Computed values

compound & symmetry & case & method & remark & result & measured \\
\hline
hexagonal perovskite Ba5Nb4O15 & - & - & DFT (PBE) & - & unit-cell edge length a 5.845 Å; lattice constant c 11.914 Å & a = 5.79, c = 11.794 Å (powder XRD) \\
KSbSe2 & P-1, #2 & - & DFT (r2SCAN) & - & binding energy per atom relative to free atoms 2.93 eV/atom & - \\
hexagonal Mn3Ge & P6_3/mmc, #194 & - & DFT (PBE) & in its own antiferromagnetic order & net magnetization 0.00 Bohr magnetons per atom & Mn3Ge (D0_22, I4/mmm): saturation moment per atom = 0.23 μB (298 K, composition Mn3.4Ge) \\
sanmartinite (zinc tungstate) & - & - & optB86b-vdW & - & C33 281 GPa; C44 66.5 GPa; C66 27.2 GPa & - \\
tetragonal SrC2 & I4/mmm & - & DFT (PBEsol) & - & V/N 18.4 Å³/atom & volume = 19.09 Å³/atom (diffraction) \\
orthorhombic palladium diselenide & - & - & rVV10 & without LO-TO splitting & highest optical phonon frequency at Γ 235 cm⁻¹ & highest zone-centre phonon = 271.5 cm⁻¹ (orthorhombic puckered pentagonal layered, 300 K, Raman) \\
chalcopyrite AgGaS2 & I-42d & - & hybrid DFT (HSE06) & the highest polar mode's & TO(Γ) frequency 360 cm⁻¹ & - \\
V2GeC & P6_3/mmc, #194 & - & BLYP & - & V/N 12.5 Å³/atom & - \\
L21 Ni2NbAl & - & - & r²SCAN-L & - & heat of formation -0.43 eV/atom & - \\
cubic barium stannate & Pm-3m, #221 & - & PET-MAD, Reuss's bound at 300 K, on a structure that the potential relaxed and DFT didn't & - & bulk modulus B0 147 GPa & bulk modulus = 145.87 GPa (ceramic, 298 K, 95% dense, derived from measured E and G) \\
1T-nickel ditelluride & - & - & revTPSS & - & heat of formation -0.23 eV/atom & formation enthalpy = -21 kcal/mol (298 K) \\
millerite (NiS) & R3m & - & r²SCANh & - & V/N 14.5 Å³/atom & volume = 13.96 Å³/atom (diffraction) \\
lithium hexafluorozirconate (Li2ZrF6) & P-31m, #162 & - & HSEsol & - & unit-cell edge length a 4.933 Å; lattice constant c 4.616 Å & a = 4.973, c = 4.658 Å (diffraction) \\
rock-salt silver chloride & Fm-3m, #225 & - & HSEsol & - & heat of formation -0.58 eV/atom & formation enthalpy = -127 kJ/mol (298.15 K) \\
BaCuSeF & P4/nmm, #129 & - & r²SCAN+D3 & - & unit-cell edge length a 4.196 Å; lattice constant c 9.113 Å & a = 4.239, c = 9.122 Å \\
brucite magnesium hydroxide & - & - & revPBE & - & clamped-ion dielectric permittivity ε(∞) 2.29 & electronic permittivity = 2.5 (brucite, single crystal, along c, square of measured refractive index) \\
hexaindium heptasulfide (In6S7) & P2_1/m, #11 & - & revPBE & - & heat of formation -0.47 eV/atom & - \\
MnSO4 & Cmcm & - & AM05 & - & spin moment per Mn atom 4.08 Bohr magnetons & ordered moment = 4.8 μB (for Mn, 4.2 K, neutron powder diffraction) \\
TiMn2 & P63/mmc & - & r²SCAN0 & - & V/N 17.8 Å³/atom & volume = 13.27 Å³/atom (diffraction) \\
weissbergite (TlSbS2) & P-1 & - & revPBE & of the electrons alone, at long wavelengths & refraction index 2.31; birefringence δ 1.20 & - \\
NaBa2Cu3S5 & C2/m, #12 & - & vdW-DF-cx & - & calculated energy gap 0.42 eV & - \\
BaTe4O9 & C2/c, #15 & - & PBE0 & - & clamped-ion dielectric permittivity ε(∞) 3.75 & - \\
stannite copper cobalt tin sulfide & - & on the r2SCAN structure & G0W0 from HSE06 & - & calculated Eg^dir 1.46 eV & - \\
SmRh2 & Fd-3m, #227 & - & LAK & 4f moments left out & net magnetization 0.00 Bohr magnetons per atom & saturation moment per atom = 0.177 μB (cubic Laves) \\
scheelite strontium tungstate & - & - & MS2 & without LO-TO splitting & highest optical phonon frequency at Γ 933 cm⁻¹ & highest zone-centre phonon = 921 cm⁻¹ (room-temperature Raman scattering) \\
CeRh3 & Pm-3m & - & r²SCAN+D4 & - & net magnetization 0.00 Bohr magnetons per atom & - \\
fcc calcium & - & - & B3LYP & - & T_Debye 236 K & Debye temperature = 230 K (fcc, low-temperature value) \\
lithium zinc nitride (LiZnN) & F-43m, #216 & - & DFT (r2SCAN) & - & binding energy per atom relative to free atoms 3.00 eV/atom & - \\
gadolinium cuprate (Gd2CuO4) & I4/mmm, #139 & on the r2SCAN structure & r²SCAN with independent particles and r²SCAN's gap & at long wavelengths & refraction index 2.72; birefringence δ 0.849 & - \\
barium tetratitanate (BaTi4O9) & Pmmn, #59 & - & hybrid DFT (HSE06) & - & unit-cell edge length a 3.773 Å; lattice parameter b 14.548 Å; lattice constant c 6.310 Å & a = 3.794, b = 14.527, c = 6.293 Å (on the paper's own axes) \\
double hexagonal close-packed lanthanum & - & - & r²SCAN+rVV10 & - & C33 48.9 GPa; C44 12.0 GPa; C66 12.2 GPa & - \\
α-manganese orthosilicate & - & - & BLYP & - & C33 218 GPa; C44 33.8 GPa; C66 3.6 GPa & - \\